Calculated properties

When RuCo3Si8 (C2/m) (at 3 GPa) is calculated with GGA-PBE, the average DOS within approximately ±0.4 eV of the Fermi level is 0.422 states/eV per atom.
We ran PET-OMAD-S (machine-learned potential) on Cd5MgS3Se3 (P3m1, No. 156) (-0.5% biaxial strain in the (0001) plane) and found that its volume per atom is 26 Å3/atom.
We ran GGA-PBEsol on rock-salt YN (Fm-3m) and found that its volume per atom is 14 Å3/atom. Experimentally, it has a volume of 14.50 Å³/atom (diffraction).
When Heusler MnCo2Si (Fm-3m, No. 225) (+4.5% shear strain between [110] and [001]) is calculated with AM05, the average DOS within approximately ±0.2 eV of the Fermi level is 0.322 states/eV per atom, the mean Fermi velocity ⟨v_F⟩ is 4.860 10⁵ m/s, the spin polarization near the Fermi level is 86.30 %, the maximum spin magnetic moment on a single atom is 2.959 μ_B, the strain energy is 11.50 meV/atom and the shear stress τ is 7.512 GPa. Experimentally, unstrained MnCo2Si (Heusler, Fm-3m) has an ordered moment of 3.57 μB (for Mn).
When VTi2CN2 (C2/m, No. 12) (-1.5% biaxial strain in the (100) plane) is calculated with CHGNet 0.3.0 (machine-learned potential), the volume per atom is 9 Å3/atom.
We ran HSE06@PBE on HfS2 (I41/amd, No. 141) and found that its calculated band gap is 1.6 eV. As measured, HfS2 (P-3m1) has a band gap of 2.0 eV (indirect).
We ran GW (G0W0 from PBEsol) on LaTaO4 (P-4m2) and found that its calculated E_g^dir is 3.837 eV.
We ran GGA-PBE on a sheet of Bi3AsSe6 (+1.2% uniaxial strain along a shortest lattice vector) and found that its in-plane lateral strain is -0.330 %.